Crystal; Symmetry; Case; Theory; Remark; Result; lab value
ZrTiPt2Ni2Cd2; P-4m2; 1 + 1 superlattice; r²SCAN-L; -; DOS near EF (about ±0.4 eV) 0.712 states/eV per atom; -
MoNi3Cu2Pd2; Pm; 2 + 2 superlattice; PBEsol; -; atomic volume 12.3 Å³ per atom; -
sodium metagermanate; No. 36; -; PBEsol; -; hole effective mass (harmonic mean over directions) 3.300 mₑ; -
B8 barium monoxide; -; -; PET-OMAD-S (machine-learned potential); -; "Voigt–Reuss–Hill shear modulus 28.13 GPa; E_Hill 74.57 GPa; elastic constant C11 108.8 GPa; elastic constant C12 68.08 GPa; elastic constant C13 30.83 GPa; elastic constant C33 165.1 GPa"; BaO (rock salt, Fm-3m): shear modulus 36.79 GPa (296 K, adiabatic, Hill average of single-crystal constants, ultrasonic pulse)
TiW; Pm-3m; -; RPA@r²SCAN; -; ΔHf 0.15 eV/atom; -
ordered Mg0.5Cd0.5Te; No. 123; superlattice with 1/1 periodicity; optB88-vdW; -; DOS near EF (about ±0.4 eV) 0.360 states/eV per atom; -
Mn2FeIr2CoAlGa; No. 115; superlattice with 2/2 periodicity; HISS; doubtful: the cell's symmetry or starting geometry may have kept it from a lower structure; "DOS near EF (about ±0.4 eV) 0.298 states/eV per atom; DOS spin polarization near EF -15.69 %"; -
ordered Mo0.25W0.75; No. 71; -; r²SCAN+rVV10+SOC; doubtful: it includes the strain energy of another functional's geometry; ΔHf 0.01 eV/atom; -
cubic SrTiO3; Pm-3m; -; rigid-ion Morse (force field); -; atomic volume 12.1 Å³ per atom; volume 11.85 Å³/atom (diffraction)
Au5Sn; R32; -; r2SCAN; -; atomic volume 18.4 Å³ per atom; volume 17.88 Å³/atom (diffraction)
MnCoZn2; P4/mmm; -; r²SCAN-L; -; total magnetic moment per atom 1.15 μ_B/atom; -
FeCoNiPt; Pm; 2 + 2 superlattice; EAM (force field); -; "Voigt–Reuss–Hill shear modulus 50.58 GPa; E_Hill 138.6 GPa; Poisson's ratio (Voigt–Reuss–Hill average) 0.370; longitudinal sound velocity vl (polycrystalline) 4.351 km s⁻¹; aggregate shear-wave velocity VS 1.978 km s⁻¹; Debye characteristic temperature from elastic data 291.3 K"; -
CaPbTl2Se2Br2; No. 160; superlattice with 1/1 periodicity; RPA@r²SCAN; -; ΔHf -1.21 eV/atom; -
SnTeSe; No. 156; superlattice with 1/1 periodicity; rev-vdW-DF2; doubtful; "average distance from each atom to its closest neighbor 2.901 angstrom; length of lattice vector a 4.124 angstrom; unit cell dimension c 5.716 angstrom; mean nearest-neighbour (NN) distance of selenium for a coordination number of 3 2.861 angstrom"; -
CaCoAuSiGe; Imm2; 1 + 1 superlattice; PET-OMat-S (machine-learned potential); -; K0 86 GPa; -
Mn-Co-Ga compound MnCo3Ga2; No. 65; -; r2SCAN; doubtful: it includes the strain energy of another functional's geometry; ΔHf -0.22 eV/atom; -
LiYbAg2SbP; No. 156; superlattice with 1/1 periodicity; PET-OMat-S (machine-learned potential); -; ΔHf -0.54 eV/atom; -
lead tin sulfide Pb3SnS4; No. 25; -; PBEsol; -; ΔHf -0.52 eV/atom; -
AgInSe2; R-3m; -; WC; -; atomic volume 22.2 Å³ per atom; AgInSe2 (I-42d): volume 27.00 Å³/atom (diffraction)
ordered Sn0.5Ge0.5Te; -; 2D form, 0°-stacked bilayer with Sn directly above non-interfacial Te; rSCAN; -; DOS near EF (about ±0.2 eV) 0.197 states/eV per atom; -
Rh-Ir compound Rh3Ir; No. 139; -; HSE06; doubtful: it includes the strain energy of another functional's geometry; ΔHf -0.01 eV/atom; -
Eu2Ir3Pt; R-3m; -; SOGGA; -; total magnetic moment per atom 2.15 μ_B/atom; -
Ba3SSe2; No. 164; -; r2SCAN; -; atomic volume 35.4 Å³ per atom; -
Y-Zn-Al-Ga compound YZn2AlGa; No. 129; superlattice with 1/1 periodicity; SCAN; -; DOS near EF (about ±0.4 eV) 0.257 states/eV per atom; -
ordered Mo3Mg0.5Cd0.5; No. 115; superlattice with 2/2 periodicity; PBEsol; -; ΔHf 0.30 eV/atom; -
Pd-Al-Sn compound Pd2AlSn; No. 14; superlattice with 2/2 periodicity; HSE06; -; ΔHf -0.80 eV/atom; -
ordered Mg0.5Zn0.5O; No. 156; superlattice with 2/2 periodicity; PET-OMat-S+D3(BJ) (machine-learned potential); -; "Voigt–Reuss–Hill shear modulus 44.51 GPa; E_Hill 119.4 GPa; Poisson's ratio (Voigt–Reuss–Hill average) 0.341; longitudinal sound velocity vl (polycrystalline) 6.627 km s⁻¹; aggregate shear-wave velocity VS 3.254 km s⁻¹; Debye characteristic temperature from elastic data 475.0 K"; -
Ba-Sr-Ni-Sn compound BaSrNi2Sn2; No. 8; superlattice with 1/1 periodicity; PBEsol; -; calculated bandgap 0.00 eV; -
Au-Cu-Ag-In compound Au8CuAgIn2; No. 47; superlattice with 1/1 periodicity; PBEsol; -; DOS near EF (about ±0.4 eV) 0.294 states/eV per atom; -
GaTeSiAs; -; 2D form, bilayer, 0° twist, Te atop Te; HSE12; doubtful; E_vac − E_CBM 4.29 eV; -
NbCuNi; Pma2; 2 + 2 superlattice; TM; doubtful: it includes the strain energy of another functional's geometry; ΔHf -0.04 eV/atom; -
CaCoRuSiGe; No. 99; superlattice with 2/2 periodicity; r2SCAN; -; ΔHf -0.55 eV/atom; -